Q: What does DFT (LDA) give for tetragonal RhCu2Al3 [No. 123]?
A: The E_f is -0.51 eV atom⁻¹.

Q: What does DFT-HSE06 give for kesterite silver zinc tin sulfide (at 4 GPa)?
A: The computed direct band gap is 1.756 eV.

Q: What does PET-OMAD-S (machine-learned potential) give for triclinic CsTlCu2Br3Cl [No. 1]?
A: The mean atomic volume is 32.5 A^3/atom.

As measured, BaN2 (C2/c) has a volume of 18.39 Å³/atom (295 K, diffraction).
Task: estimate the DFT-HSE06 result for tetragonal barium pernitride (BaN2) [No. 139].
Answer: mean atomic volume 18.4 A^3/atom

Task: estimate the mBEEF result for rhombohedral WMoO6 [No. 160] (+2% uniaxial strain along [0001], other dimensions held).
Answer: ΔE vs. the undeformed cell 2.474 meV per atom and σ (uniaxial, tension positive) 3.309 GPa

Task: estimate the DFT-PBEsol result for tetragonal MoPd6Zn [No. 123].
Answer: incompressibility 207 GPa

Task: estimate the DFT-r2SCAN result for LaHg3Al [I4mm] (-0.5% biaxial strain in the (001) plane).
Answer: cell parameter a 4.609 Å, cell parameter along the c axis 11.31 Å, density ρ 10.61 g/cm³, average nearest-neighbour interatomic distance 2.773 Å, shortest La–neighbor distance in the first coordination shell 3.465 Å and longest center-to-vertex distance in the La coordination polyhedron 3.747 Å

Q: What does DFT-r2SCAN give for cubic In4LaY [No. 216]?
A: The density ρ is 7.244 g/cm³, the average nearest-neighbour interatomic distance is 3.203 Å, the cell parameter a is 8.573 Å and the ⟨d⟩ from the In site to its 6 NNs is 3.031 Å.

Q: What does PET-MAD-S 1.6 (machine-learned potential) give for rhombohedral lithium azide (LiN3) [No. 166] (remark: doubtful: the cell is unstable against strain in DFT)?
A: The elastic stiffness constant C11 is 59.55 GPa, the elastic stiffness constant C12 is 20.36 GPa, the elastic stiffness constant C13 is 16.27 GPa, the elastic stiffness constant C33 is 182.1 GPa and the elastic stiffness constant C44 is -8.19 GPa.

Task: estimate the DFT-HSE06 result for rhombohedral BAl4AsSb4 [No. 160].
Answer: mean atomic volume 26.3 A^3/atom

Task: estimate the DFT (LDA) result for trigonal WMo3Se4Te4 [No. 156].
Answer: computed direct band gap 0.731 eV

Task: estimate the DFT-r2SCAN result for TlSrBr3 [R3c].
Answer: reciprocal of the direction-averaged inverse hole effective mass 2.184 m_e and highest Gamma-point phonon wavenumber of the calculated cell 149.4 cm⁻¹